First-principles data

In the lab, unstrained BaMnSb2 (I4/mmm) shows a volume of 31.22 Å³/atom (diffraction). SevenNet-0 (machine-learned potential) predicts that BaMnSb2 (I4/mmm) (-1.5% uniaxial strain along [110]) has a volume of 30.9 Å³/atom.
DFT-r2SCAN gives tetragonal Cd4 O1 Sb2 (I4/mmm) a volume of 23.0 Å³/atom.
DFT-PBEsol predicts that tetragonal KI₃ (potassium triiodide) (I4/mmm) has a volume of 40.5 Å³/atom.
Experiment gives AgCrS2 (R3m) a volume of 18.11 Å³/atom (diffraction). PET-OMat-S (machine-learned potential) gives rhombohedral AgCrS₂ (silver chromium disulfide) (R3m) a volume of 18.5 Å³/atom.
DFT (LDA) predicts that cubic Ru1 Si2 (Fm3̄m) has a volume of 14.6 Å³/atom.
When unstrained Ge2N2O (Cmc21) is measured, the volume is 13.68 Å³/atom (diffraction). revPBE+D3(BJ) predicts that Ge2N2O (Cmc21) (-2% biaxial strain in the (010) plane) has a volume of 13.2 Å³/atom.
When CuO2 (Fmmm) at ambient pressure is measured, the volume is 18.93 Å³/atom (diffraction). PBE+D3(BJ) predicts that CuO2 (Cmcm) (at 5 GPa) has a volume of 9.1 Å³/atom.
SevenNet-l3i5 (machine-learned potential) predicts that tetragonal Bi1 Li1 O6 Pb2 (P4/mmm) has a volume of 15.4 Å³/atom.
DFT-PBEsol predicts that trigonal Hg3 Se1 Te2 (P3̄m1) has a volume of 25.7 Å³/atom.
DFT-PBEsol gives TiCoNi2Al2 (Amm2) a volume of 12.1 Å³/atom.
GFN1-xTB (tight binding) gives hexagonal Nb1 S2 Se2 W1 (P6̄m2) (biaxial ε∥ = +2%, (0001) plane) a volume of 17.9 Å³/atom.
MACE-MPA-0 (machine-learned potential) gives orthorhombic ordered Ba₀.₅Sr₀.₅TiO₃ (Imm2) (biaxial ε∥ = +0.75%, (001) plane) a volume of 13.1 Å³/atom.
DFT-PBE gives GeZrO3 (Amm2) a volume of 14.5 Å³/atom.
SevenNet-l3i5 (machine-learned potential) gives rhombohedral Fe1 O3 V1 (R32) a volume of 10.6 Å³/atom.
optB88-vdW predicts that orthorhombic Ag1 Al1 Cu1 Pt1 (Pmmm) has a volume of 14.8 Å³/atom.
When Co (Fm-3m) is measured, the volume is 11.17 Å³/atom (diffraction). SevenNet-l3i5 (machine-learned potential) gives Co (I4/mmm) a volume of 11.0 Å³/atom.
DFT-PBEsol predicts that InAlPSb (R3m) has a volume of 27.2 Å³/atom.
SevenNet-0 (machine-learned potential) predicts that monoclinic ordered Hf₀.₅Ti₀.₅O₂ (C2/m) (uniaxially strained by +1.5% along [010]) has a volume of 13.0 Å³/atom.
GFN1-xTB (tight binding) gives ZrTiS4 (P-4m2) a volume of 18.6 Å³/atom.
Experimentally, AlOCl (Pmmn) has a volume of 16.71 Å³/atom (diffraction). optB88-vdW gives AlOCl (Pmmn) a volume of 15.1 Å³/atom.
DFT-r2SCAN predicts that CdHg4Te5 (Imm2) has a volume of 35.5 Å³/atom.
When unstrained TiO2 (P42/mnm) is measured, the volume is 10.41 Å³/atom (diffraction). rigid-ion Morse (force field) gives rutile titanium dioxide (biaxial ε∥ = +2.4%, (110) plane) a volume of 10.8 Å³/atom.
DFT-PBE predicts that Mn2MgF6 (P-3m1) (remark: not the ground state) has a volume of 11.4 Å³/atom.
DFT (LDA) gives rhombohedral ordered Cd₀.₅Zn₀.₅Se (R3̄m) a volume of 19.9 Å³/atom.